{"formula": "layered α-lithium aluminum oxide", "xc": "DFT (LDA)", "computed band gap [eV]": 6.78}
{"formula": "cubic SrTiO3", "sg": "Pm-3m", "case": "-3% biaxial strain in the (111) plane", "xc": "GW (G0W0@PBE)", "computed band gap [eV]": 3.30, "experiment": "unstrained SrTiO3 (Pm-3m): band gap = 3.2 eV (bulk)"}
{"formula": "orthorhombic HZO (HfZrO₄)", "sg": "Pmmn", "case": "+4.5% shear strain between [100] and [001]", "xc": "HSE06@PBE", "computed band gap [eV]": 6.30}
{"formula": "tetragonal AuGaGeSe₄", "sg": "I4̄", "case": "+6.75% shear strain between [001] and [100]", "xc": "HSE06@PBE", "computed band gap [eV]": 1.13}
{"formula": "orthorhombic zinc germanium nitride (ZnGeN₂)", "sg": "Ima2", "xc": "DFT-PBE", "computed band gap [eV]": 0.00, "experiment": "ZnGeN2 (Pna21): band gap = 3.3 eV (approximate value)"}
{"formula": "PbZn3Se2Te2", "sg": "Pm", "xc": "DFT (r2SCAN)", "computed band gap [eV]": 0.86}
{"formula": "zinc-blende silicon carbide", "case": "-1.5% biaxial strain in the (111) plane", "xc": "PBE0@PBE", "computed band gap [eV]": 2.82, "experiment": "unstrained SiC (3C, F-43m): band gap = 2.2 eV (bulk)"}
{"formula": "trigonal GaBP₂", "sg": "P3m1", "case": "+1% biaxial strain in the (0001) plane", "xc": "DFT-PBEsol", "computed band gap [eV]": 0.35}
{"formula": "monoclinic KFeSSe", "sg": "Cc", "case": "+1.2% biaxial strain in the (001) plane", "xc": "DFT-PBE", "remark": "not the ground state", "computed band gap [eV]": 0.00}
{"formula": "monoclinic GeSi₅", "sg": "P2/m", "case": "at 2 GPa", "xc": "DFT-PBEsol", "computed band gap [eV]": 0.40}
{"formula": "orthorhombic arsenic(V) oxide (As₂O₅)", "sg": "Fdd2", "case": "+1.2% biaxial strain in the (100) plane", "xc": "HSE06@PBE", "computed band gap [eV]": 4.00}
{"formula": "tetragonal LaFe₂P₂", "sg": "I4/mmm", "case": "at 2.5 GPa", "xc": "rSCAN", "computed band gap [eV]": 0.00, "experiment": "LaFe2P2 (I4/mmm) at ambient pressure: band gap = 0 eV (a metal, no gap)"}
{"formula": "GeSi4C5", "sg": "I-4m2", "case": "on the lattice of PbSi4C5", "xc": "GFN1-xTB (tight binding)", "computed band gap [eV]": 1.99}
{"formula": "HfZr2TiN4", "sg": "Pmm2", "case": "-3% biaxial strain in the (001) plane", "xc": "DFT (r2SCAN)", "computed band gap [eV]": 0.00}
{"formula": "orthorhombic MnOF", "sg": "Pnma", "case": "-1% biaxial strain in the (100) plane", "xc": "rev-vdW-DF2", "computed band gap [eV]": 0.00}
{"formula": "monoclinic HfPtS₄", "sg": "P2/m", "case": "+1.6% biaxial strain in the (100) plane", "xc": "GW (G0W0@LDA)", "remark": "doubtful: the step to a band edge, which was taken from another method's bands, may not hold here", "computed band gap [eV]": 1.25}